Crystal & Symmetry & System & Functional & Remark & Vacuum work function [eV] & measured \\
\hline
graphite (C) & P6₃/mmc & two-dimensional (2D) nanosheet, 1 layer & DFT (PBE) & doubtful & 4.1 & C (graphene, P63/mmc): work function 4.5 eV (monolayer, UPS) \\
TaSn₂S₅Se & Cm & two-dimensional (2D) nanosheet, 2 layers & PBE+D3(BJ) & - & 5.8 & - \\
NaCl-type SnSe(110) surface & - & 14.7 Å film & r2SCAN meta-GGA & - & 4.2 & SnSe (Pnma): work function 3.9 eV \\
ordered Zr₀.₅Ti₀.₅Si(100) surface & Pmn2₁ & 5.6 Å film & DFT (PBEsol) & - & 4.0 & - \\
Ni & Fm-3m & (111) surface, 5.9 Å film & DFT-LDA & - & 5.5 & work function 5.22 eV (fcc, single crystal, (111) face, thermionic emission) \\
rocksalt YAs(001) surface & - & 11.5 Å film & DFT (PBEsol) & - & 4.1 & - \\
CsCl-type LuAu(110) surface & - & 10.0 Å film & AM05 & - & 3.0 & - \\
CrAlB₃(010) surface & Cm & 4.4 Å film & DFT (PBE) & doubtful & 4.2 & - \\